Simulation summary

SnGePb₆ (space group Pmm2) was studied in r2SCAN, where its volume equals 38.5 Å³ per atom. Within vdW-DF-C09, WMo₅N₃ (space group P3m1) (biaxial ε_∥ = +1%, (0001) plane) is found to have a density of states within about 0.2 eV of the Fermi level of 0.576 states/eV per atom. Nb2Co2SiGe (space group P-4m2) (+2.4% uniaxial strain along [001], other dimensions held) was studied in PBEsol, where its hole mass (harmonic mean over directions) equals 0.569 m_e, its energy relative to the unstrained cell equals 8.726 meV/atom and its uniaxial stress, positive in tension equals 7.781 GPa. Within optB88-vdW, cesium tin(IV) iodide double perovskite (remark: doubtful: it includes the strain energy of another functional's geometry) is found to have a formation energy of -1.30 eV per atom. Within HSE06, CsNpAgS₃ (space group Cmcm) (biaxial ε_∥ = +2.4%, (001) plane) is found to have a magnetic moment of 0.50 μB per atom. TiCoPtAl (space group F-43m) was studied in OFR2, where its volume equals 13.7 Å³ per atom. SrSO (space group Imm2) (on the lattice of CaSO) was studied in PBEsol, where its computed smallest direct gap equals 1.356 eV. Ag2O (space group Pnma) was studied in PBEsol, where its density of states within about 0.4 eV of the Fermi level equals 0.243 states/eV per atom. As measured, Rb (Im-3m) has a volume of 88.70 Å³/atom (90 K, diffraction). Within r2SCAN+rVV10, hcp rubidium is found to have a volume of 92.6 Å³ per atom. Measurements on Ca2CoTeO6 (P21/c) find a = 5.457 Å (295 K, X-ray and neutron powder diffraction, on the paper's own axes). Ca2CoTeO6 (space group P21/c) (no spin) was studied in r2SCAN, where its lattice constant a equals 5.394 Å, its lattice constant b equals 5.498 Å, its lattice constant c equals 9.343 Å, its density equals 5.294 g/cm³ and its mean distance to the nearest neighbour equals 2.044 Å. Within PBEsol, MgCd₃Hf₄Bi₄ (space group Amm2) is found to have a volume of 24.0 Å³ per atom. Within PBEsol, H-type La2Si2O7 (space group P-1) (+1.6% uniaxial strain along [010]) is found to have an energy relative to the unstrained cell of 1.420 meV/atom and a uniaxial stress, positive in tension of 2.171 GPa.